Computed values

According to r2SCAN, Ag2LiScCl6 [#225] (pressurized to 1.5 GPa) has a mean electron effective mass of 0.38 m_e.
At the LDA level, ZrPtSi2 [#31] (-1.5% (001) biaxial strain) shows a density of states within about 0.2 eV of the Fermi level of 0.273 states/eV per atom, an energy relative to the unstrained cell of 6.870 meV/atom and a mean in-plane stress, positive in tension of -4.810 GPa.
At the PBEsol level, RuCuAl12 [#38] (pressurized to 10 GPa) (remark: without LO-TO splitting) shows a highest zone-center phonon frequency of 478 cm-1.
According to LDA, BiNbTe4 [#187] (remark: doubtful: it includes the strain energy of another functional's geometry) has a formation energy of -0.14 eV/atom.
At the r2SCAN level, Mg2GeSiN4 [#7] (pressurized to 2.5 GPa) (remark: without LO-TO splitting) shows a highest zone-center phonon frequency of 907 cm-1.
According to LDA, Li3Mg [#225] has a bulk modulus of 21 GPa.
According to PBE, AlBP2 [P1] (P1 order) (remark: doubtful: it includes the strain energy of another functional's geometry) has a formation energy of -0.26 eV/atom.
At the PET-OMAD-S+D3(BJ) (machine-learned potential) level, Cd2AsI [#156] (sheared by +4.5% between the [0001] and [1-100] axes) shows an energy relative to the unstrained cell of 0.137 meV/atom and a shear stress of 0.034 GPa.
At the PET-OMAD-S (machine-learned potential) level, 27R-SiC [#160] shows a volume of 10.4 Å³/atom. When it is measured, the volume is 10.34 Å³/atom (27-layer polytype, diffraction).
At the revPBE level, IrSn2 [#225] shows a calculated band gap of 0.00 eV. Measurements on it find a band gap of 0 eV (a metal, no gap).
According to PBE, zincblende WN has a formation energy of 0.02 eV/atom. Experiment gives WN (phase not stated) a formation enthalpy of -24 kJ/mol.
At the PBEsol level, Ge4Si [Imma] (-3% biaxial strain in the (001) plane) shows a lattice constant a of 3.859 Å, a lattice constant b of 3.861 Å, a lattice constant c of 28.63 Å, a density of 4.961 g/cm³, a mean distance to the nearest neighbour of 2.396 Å and a shortest distance from Si to its first shell of neighbours of 2.350 Å.
According to PBE0@PBE, Ge4S2SeTe [#6] (-1% (001) biaxial strain) has a calculated smallest direct gap of 1.752 eV.
At the PBE level, OsAl2 [#139] (-0.8% (001) biaxial strain) (remark: without LO-TO splitting) shows a highest zone-center phonon frequency of 456 cm-1.
According to r2SCAN, K2PdCl4 [P4/mmm] (+3.6% biaxial strain in the (100) plane) has a mean electron effective mass of 1.14 m_e.
According to PBE+D3(BJ), VWMo2S8 [#187] has a formation energy of -1.00 eV/atom.